Simulation summary

At the vdW-DF3-opt2 level, NaAsS2 (space group P21/c) shows a lattice parameter a of 5.768 angstrom, a b of 11.372 angstrom, a unit-cell edge length c of 5.557 angstrom and a crystallographic angle β of 90.69 degrees. According to B3LYP, alpha-ThSi2-type LaSi2 (space group I41/amd) has a mean atomic volume of 22.8 Å3/atom. According to BEEF-vdW, cubic Gd2O3 has a magnetic moment of 0.00 μB per atom. According to r2SCAN0, In6S7 (space group P21/m) (on the r2SCAN structure) has a calculated bandgap of 1.57 eV. When it is measured, the band gap is 0.64 eV (single crystal, electrical conductivity and Hall coefficient against temperature). According to HSE06, D022 VAl3 has a mean atomic volume of 14.4 Å3/atom. According to BEEF-vdW, LiBaB9O15 (space group R-3c) has a lattice parameter a of 11.173 angstrom and a unit-cell edge length c of 17.198 angstrom. Measurements on it find a = 10.982, c = 17.067 Å (diffraction). At the LDA level, FeGa3 (space group P42/mnm) shows a heat of formation of -0.28 eV atom⁻¹. Experimentally, it has a formation enthalpy of -0.257 eV/atom (powder, 298 K, direct synthesis calorimetry). At the BEEF-vdW level, CoCO3 (space group R-3c) shows a lattice parameter a of 4.723 angstrom and a unit-cell edge length c of 15.194 angstrom. Experiment gives it a = 4.66, c = 14.979 Å (calcite structure, powder, 300 K, energy-dispersive XRD). At the LDA level, GdFeO3 perovskite shows an isotropic modulus of rigidity of 84.1 GPa, an aggregate Young's modulus of 226 GPa, an isotropic Poisson's ratio of 0.341, an elastic constant C11 of 287 GPa, an elastic constant C12 of 185 GPa and an elastic constant C13 of 216 GPa. At the optB86b-vdW level, CoP2 (space group P21/c) shows a heat of formation of -0.59 eV atom⁻¹. At the r2SCAN+D3 level, double perovskite Ba2NiWO6 (remark: in its own antiferromagnetic order) shows a magnetic moment of 0.00 μB per atom. At the PBEsol level, orthorhombic ZnGeN2 (space group Pna21) shows a lattice parameter a of 5.446 angstrom, a b of 6.409 angstrom and a unit-cell edge length c of 5.187 angstrom. In the lab, ZnGeN2 (Pna21) shows a = 5.467, b = 6.446, c = 5.191 Å (powder XRD, on the paper's own axes). At the RPA level, C14 YOs2 (space group P63/mmc) (geometry optimized with r2SCAN) shows an E_coh of 7.51 eV atom⁻¹. According to PBEsol, rock salt NaI has a static k value of 7.4. Experimentally, it has a static permittivity of 7.28 (NaCl structure, 288 K, at 1 MHz). At the HSE06+D3 level, SrHfO3 (space group Pnma) shows a lattice parameter a of 5.755 angstrom, a b of 8.101 angstrom and a unit-cell edge length c of 5.719 angstrom. In the lab, it shows a = 4.069 Å (perovskite, on the paper's own axes). According to LDA, diamond-cubic Ge has an isotropic modulus of rigidity of 51.3 GPa, an aggregate Young's modulus of 124 GPa, an isotropic Poisson's ratio of 0.211, an elastic constant C11 of 122 GPa, an elastic constant C12 of 46.9 GPa and an elastic constant C13 of 46.9 GPa. Measurements on it find a shear modulus of 54.8 GPa, a Young's modulus of 133 GPa (polycrystal, 298 K), a Poisson's ratio of 0.28, a C11 of 129 GPa (diamond) and a C12 of 48 GPa (single crystal, 300 K). According to G₀W₀@HSE06, Pb3O4 (space group P42/mbc) (on the r2SCAN structure) has a calculated minimum direct band gap of 2.88 eV. At the r2SCAN level, Cr2AlC MAX phase (space group P63/mmc) shows an elastic constant C66 of 140 GPa. According to revTPSS, CoPt3 (space group Pm-3m) has a mean atomic volume of 14.2 Å3/atom. When it is measured, the volume is 14.06 Å³/atom (diffraction). According to PBE0, senarmontite (Sb2O3) has a calculated minimum direct band gap of 5.36 eV. When Sb2O3 (orthorhombic, Pccn) is measured, the optical gap is 3.3 eV. According to r2SCAN, L12 YPd3 (space group Pm-3m) has an E_coh of 4.99 eV atom⁻¹. According to PET-OMATPES (a learned potential that was trained on r2SCAN), at its own relaxed structure and not DFT's, AlB2-type ScB2 has a heat of formation of -0.90 eV atom⁻¹. Experiment gives it a formation enthalpy of -307 kJ/mol (298 K, solute-solvent drop calorimetry). At the rev-vdW-DF2 level, half-Heusler YNiSb shows a heat of formation of -0.93 eV atom⁻¹. At the r2SCAN-L level, PtS (space group P42/mmc) shows a mean atomic volume of 19.0 Å3/atom. Experimentally, it has a volume of 18.36 Å³/atom (diffraction).